Calculated properties

HSE06@PBE run on BaCaF₄ [R3̄m], constrained to the SrCaF₄ lattice finished: calculated min. direct gap = 9.298 eV
LDA run on ferroelectric lithium tantalate [R3c] (remark: doubtful: it includes the strain energy of another functional's geometry) finished: formation energy = -3.02 eV per atom [measured: formation enthalpy -1416 kJ/mol (rhombohedral, powder, 298 K, oxide melt solution calorimetry with thermochemical cycle)]
PBE run on lanthanum scandate [C2/m] finished: hole eff. mass (directional harmonic avg.) = 1.868 mₑ
SevenNet-0 (machine-learned potential) run on Na3RbF4 [Pm-3m] finished: incompressibility = 37 GPa
SevenNet-l3i5+D3(BJ) (machine-learned potential) run on TiYSc₂O₆ [R32] finished: cell volume per atom = 12.1 A^3/atom
rVV10 run on Al₂NBr [P6̄m2], constrained to the Ga₂NBr lattice finished: calculated energy band gap = 0.00 eV
rev-vdW-DF2 run on PbZnSSe [P3m1], uniaxial strain ε = -3% along [0001] finished: cell volume per atom = 23.8 A^3/atom
PET-MAD-S 1.6 (machine-learned potential) run on sodium trichloromercurate [Pm3̄m] finished: cell volume per atom = 28.7 A^3/atom